Computed values

As measured, Mn2O3 (Ia-3) has a density of 4.82 g/cm³ (specific gravity). As measured, Mn2O3 (phase not stated) has a cohesive energy of 4.71 eV per atom (heats of formation). When Mn2O3 (manganese(III) oxide) (space group #15) is calculated with r2SCAN meta-GGA, the crystallographic density D_x is 5.14 g/cm3, the E_hull (compound itself excluded from the hull) is 29 meV per atom and the cohesive energy is 5.04 eV atom⁻¹.
Measurements on H2O2 (P41212) find a volume of 8.24 Å³/atom (diffraction). We ran r2SCAN+rVV10 on H2O2 (space group P41212) and found that its atomic volume is 7.3 Å^3/atom.
We ran DFT (PBE) on LuS2 (space group P21/c) and found that its bulk elastic modulus is 83 GPa.
We ran r2SCAN meta-GGA on NpPt2Ge2 (space group #69) and found that its largest site-resolved magnetic moment is 3.72 μ_B, its saturation magnetic polarisation J_s is 0.00 T, its abs(P(E_F)) is 0.0 % and its energy gain of the FM state over the most stable alternative spin configuration is -64 meV per magnetic atom.